Calculated properties

As measured, NiAl (Pm-3m) has a bulk modulus of 158 GPa. When NiAl (P-6m2) is calculated with GGA-PBEsol, the bulk modulus B is 157 GPa.

We ran GGA-PBEsol on In2PAs (P-4m2, no. 115) and found that its bulk modulus B is 61 GPa.

When CuAg3Br4 (Pm-3m, no. 221) is calculated with GFN1-xTB (tight binding), the bulk modulus B is 58 GPa.

When Sc2GaN3 (P-3m1, no. 164) is calculated with GGA-PBEsol, the bulk modulus B is 217 GPa.

We ran GGA-PBEsol on Au2CuIn (P3m1, no. 156) and found that its bulk modulus B is 122 GPa.

We ran GGA-PBEsol on BeZnS2 (P3m1, no. 156) and found that its bulk modulus B is 85 GPa.

We ran GGA-PBEsol on Mg4Ag4Sb3As (P-43m) and found that its bulk modulus B is 69 GPa.

We ran PET-OMAD-S (machine-learned potential) on LaB2C2 (P4/mbm) and found that its bulk modulus B is 162 GPa.

We ran GGA-PBEsol on InAlSb2 (P3m1, no. 156) and found that its bulk modulus B is 48 GPa.

When KTaO3 (Pm-3m) is measured, the bulk modulus is 235 GPa (cubic perovskite, adiabatic). When KTaO3 (Pm-3m, no. 221) is calculated with PET-OMat-S (machine-learned potential), the bulk modulus B is 185 GPa.

When YAgSb2 (P4/nmm) is calculated with GGA-PBEsol, the bulk modulus B is 76 GPa.

We ran GGA-PBEsol on Heusler ScNi2In and found that its bulk modulus B is 135 GPa.

We ran GGA-PBEsol on Au2BiSn (P-6m2, no. 187) and found that its bulk modulus B is 90 GPa.

Experiment gives MgSiO3 (R-3) a bulk modulus of 212 GPa (ilmenite, Brillouin scattering). We ran PET-OMAD-S (machine-learned potential) on akimotoite (MgSiO3) and found that its bulk modulus B is 197 GPa.

We ran GGA-PBEsol on Heusler LiIrGa2 (3 GPa) and found that its bulk modulus B is 154 GPa.

When Zn2STe (P3m1, no. 156) ((0001) biaxial strain, ε = +3%) is calculated with GGA-PBEsol, the bulk modulus B is 50 GPa.